Simulation summary

| formula | space group | system | experiment | method | V/N [Å³ per atom] |
|---|---|---|---|---|---|
| Rb2CrF5 | #123 | ε_biax = +4.5% in the (001) plane | unstrained Rb2CrF5 (Pnma): volume 16.11 Å³/atom (diffraction) | DFT (r2SCAN) | 20 |